Co4B6O13 (I-43m): theory against experiment

### Lattice constant a
| source | value | notes |
|---|---|---|
| PBE+U | 7.538 Å | calculated |
| lab | 7.482 Å | diffraction |

### Volume
| source | value | notes |
|---|---|---|
| PBE+U | 9.31 Å³/atom | calculated |
| HSE06 | 9.06 Å³/atom | calculated |
| r2SCAN+U | 9.13 Å³/atom | calculated |
| lab | 9.11 Å³/atom | diffraction |

### Curie-Weiss temperature
| source | value | notes |
|---|---|---|
| r2SCAN+U | -74 K | calculated |
| lab | -190 K | fitted above 100 K, from the magnetic susceptibility, on a single crystal |